Simulation summary

Crystal	Space group	experimental value	Theory	Average volume per atom [Å³ per atom]
ScAgSn	F-43m	ScAgSn (P-62m): volume = 20.94 Å³/atom (293 K, diffraction)	DFT (PBEsol)	22.1